Computed values

AgSrAs (P-6m2) / revTPSS / volume 25.0 Å³ per atom [observed: AgSrAs (P63/mmc): volume = 24.55 Å³/atom (diffraction)]
La2BiAs (P4/mmm), at 1.5 GPa / r2SCAN meta-GGA / volume 32.6 Å³ per atom
Ni6PdPt2Fe3 (Pmm2), at 5 GPa / EAM (force field) / volume 11.5 Å³ per atom
Pb3ZnS3Se (R3m) / r2SCAN meta-GGA / volume 24.4 Å³ per atom
SnMgSSe (P63mc) / r²SCAN+rVV10 / volume 26.5 Å³ per atom
Ge2Se3 (Pnma) / rev-vdW-DF2 / volume 23.4 Å³ per atom
Zn4PbTe5 (R-3m), at 1 GPa / PET-OMat-S (machine-learned potential) / volume 25.7 Å³ per atom
Sc3Zn5 (Cmmm) / HSE06 hybrid DFT / volume 17.9 Å³ per atom